Si13Sn (R3) by SCAN -> cell volume per atom 20.8 Å^3/atom
IrO4Pt (Pmmm), -0.5% (001) biaxial strain by DFT (PBE) -> cell volume per atom 11.1 Å^3/atom
bismuth ruthenate pyrochlore, -0.5% (110) biaxial strain by r2SCAN meta-GGA -> cell volume per atom 12.3 Å^3/atom
B6La3Ru8 (Fmmm) by PET-OMat-S (machine-learned potential) -> cell volume per atom 14.2 Å^3/atom
RhRu (C2), -1% (010) biaxial strain by r2SCAN meta-GGA -> cell volume per atom 13.5 Å^3/atom
S2SnTa (P63/mmc) by PET-MAD-S 1.6 (machine-learned potential) -> cell volume per atom 21.1 Å^3/atom; vs measured: volume = 20.49 Å³/atom (diffraction)
WC-type vanadium nitride by GFN1-xTB (tight binding) -> cell volume per atom 7.8 Å^3/atom; vs measured: VN (Fm-3m): volume = 8.79 Å³/atom (diffraction)
Ag2AuCu3Sn2 (Pm), +1% (001) biaxial strain by DFT-LDA -> cell volume per atom 15.8 Å^3/atom
C5HfSi4 (P3m1) by PET-OMat-S (machine-learned potential) -> cell volume per atom 11.6 Å^3/atom
As4Li4NiPd (C2/m), +1% (001) biaxial strain by PET-OMAD-S (machine-learned potential) -> cell volume per atom 17.4 Å^3/atom
HfNbSi4Ti2 (Pmmm), under 7.5 GPa pressure by r2SCAN meta-GGA -> cell volume per atom 14.8 Å^3/atom
YSc3AlInN6 (Pmm2) by SevenNet-l3i5 (machine-learned potential) -> cell volume per atom 12.0 Å^3/atom
Ba3PbF8 (Pm-3m) by SevenNet-0 (machine-learned potential) -> cell volume per atom 19.9 Å^3/atom
BaClGe2Hf (Cc), ε_[100] = -1.2%, uniaxial by PET-MAD-S 1.6 (machine-learned potential) -> cell volume per atom 25.5 Å^3/atom
ordered Hf0.5Zr0.5SiO4 (I-4m2) by DFT (PBEsol) -> cell volume per atom 10.8 Å^3/atom
CoMnP (Pnma) by DFT (PBEsol) -> cell volume per atom 10.8 Å^3/atom; vs measured: volume = 11.68 Å³/atom (diffraction)